Compound & Space group & System & Theory & Volume per atom [Å³ per atom] & lab value \\
\hline
Ru2NiCuAl2 & P4mm & -1% uniaxial strain along [100] & MACE-MPA-0 (machine-learned potential) & 12.9 & - \\
Ca2 O4 Ti1 & P4₁22 & +1.5% uniaxial deformation along [001] & rigid-ion Morse (force field) & 13.9 & - \\
Ti4Si2CN & P-3m1 & - & HSE12s & 12.3 & - \\
Sn1 Ta3 & Pm3̄n & - & DFT-PBEsol & 18.2 & volume 18.36 Å³/atom (diffraction) \\